First-principles data

PBE+D3(BJ) predicts that monoclinic TaZrTe₄ [P2/m] has an average volume per atom of 26.7 Å^3/atom.
PBEsol predicts that cubic ordered Sn₀.₅Ge₀.₅ [F4̄3m] has an average volume per atom of 28.5 Å^3/atom.
r2SCAN gives monoclinic SnSi₁₁ [C2] an average volume per atom of 21.1 Å^3/atom.
PBE predicts that cubic ordered Cd₀.₂₅Zn₀.₇₅S [P4̄3m] has an average volume per atom of 21.6 Å^3/atom.
LDA gives Si3CSn2 [P3m1] an average volume per atom of 20.0 Å^3/atom.
PBE+D3(BJ) predicts that rhombohedral ordered InTe₀.₅Se₀.₅ [R3m] has an average volume per atom of 31.9 Å^3/atom.
SevenNet-0 (machine-learned potential) predicts that Zr2TiC [P63/mmc] has an average volume per atom of 17.4 Å^3/atom.
r²SCAN+D4 gives simple cubic elemental antimony an average volume per atom of 29.0 Å^3/atom. Measurements on it find a volume of 31.55 Å³/atom (diffraction).
PET-OMat-S+D3(BJ) (machine-learned potential) gives anatase TiO2 [I41/amd] an average volume per atom of 11.5 Å^3/atom. Measurements on TiO2 (I41/amd) find a volume of 11.35 Å³/atom (298 K, diffraction).
Tersoff (force field) predicts that monoclinic ordered Si₀.₅Ge₀.₅ [Cm] (biaxial ε∥ = +0.8%, (001) plane) has an average volume per atom of 21.5 Å^3/atom.
WC gives cubic Ca₃In [Fm3̄m] (biaxial ε∥ = -2%, (001) plane) an average volume per atom of 30.7 Å^3/atom.
LDA gives tetragonal PrFe₂GaP [I4mm] (remark: doubtful) an average volume per atom of 15.1 Å^3/atom.
r2SCAN predicts that cubic Laves phase SrPd2 [Fd-3m] has an average volume per atom of 20.3 Å^3/atom. In the lab, it shows a volume of 19.97 Å³/atom (diffraction).
PBE gives tetragonal PbZnSSe [P4/mmm] (6 GPa) an average volume per atom of 21.6 Å^3/atom.
MACE-MPA-0 (machine-learned potential) predicts that trigonal ScInAlN₃ [P3m1] has an average volume per atom of 11.0 Å^3/atom.
rigid-ion Morse (force field) gives rhombohedral ordered Ba₀.₅Sr₀.₅O [R3̄m] an average volume per atom of 18.8 Å^3/atom.